## BiSb3S6, sheet, +1% uniaxial strain in its plane, at right angles to a shortest lattice vector
PBE0@PBE results
calculated E_g: 2.97 eV

## Mg1 P2 Si1 (Pna2₁)
LDA results
atomic volume: 20.6 Å³ per atom
experiment: Mg1 P2 Si1 (I-42d): volume = 20.65 Å³/atom (diffraction)

## Ge1 Si1 Ti1 (Fdd2), -0.8% biaxial strain in the (001) plane
PET-OMat-S (machine-learned potential) results
atomic volume: 15.0 Å³ per atom

## Cd8 Nd1 Ni2 Tb1 (Cmmm)
PBE results
cell parameter a: 12.83 Å
unit-cell parameter b: 19.72 Å
unit-cell edge length c: 4.114 Å

## ordered Sn₀.₁₂₅Si₀.₈₇₅ (P4̄3m), +1.5% uniaxial strain along [110]
GW (G0W0 from PBE) results
calculated E_g: 0.57 eV

## B2 In1 N3 (P6₃/mmc)
rev-vdW-DF2 results
formation energy per atom: 0.98 eV atom⁻¹

## In2 S6 Zn3 (P3m1)
PBE+D3 results
remark: doubtful: the gap is so narrow that the bands may be crossed or inverted
calculated E_g: 0.09 eV
experiment: optical gap = 2.74 eV (extrapolated as for an indirect gap, at room temperature, by diffuse reflectance, on a powder)

## Cd1 In1 O4 Sc1 (R3m)
PBEsol results
remark: doubtful
⟨ε_∞⟩: 4.997
directionally averaged long-wavelength refractive index: 2.236

## Na6 Se1 Si1 (P6̄m2)
PBEsol results
atomic volume: 26.2 Å³ per atom

## Co1 Mn1 O8 V4 (I4̄)
PBE+U results
atomic volume: 11.4 Å³ per atom

## Mo2 Nb1 Re1 S8 (P6̄m2)
rVV10 results
lowest Γ-point phonon frequency excluding acoustic modes (imaginary reported as negative): 18.36 cm-1

## Lu1 O3 Sc1 (R3̄c)
PBEsol results
remark: without LO-TO splitting
highest phonon wavenumber at q = 0 (without LO–TO splitting): 619 cm-1

## Mg4 O8 Si1 Sn1 (F4̄3m)
PBE results
formation energy per atom: -2.44 eV atom⁻¹

## In1 N6 Sc4 Y1 (Cm), -1.5% uniaxial strain along [010]
LDA results
harmonic mean of the directional hole effective masses: 0.373 mₑ

## BiSe (P63mc)
vdW-DF-C09 results
remark: doubtful
average v_F: 4.300 10⁵ m/s

## Mg1 Pb1 (Pmma), +3% biaxial strain in the (001) plane, other dimensions held
MACE-MPA-0 (machine-learned potential) results
remark: without LO-TO splitting
highest phonon wavenumber at q = 0 (without LO–TO splitting): 145 cm-1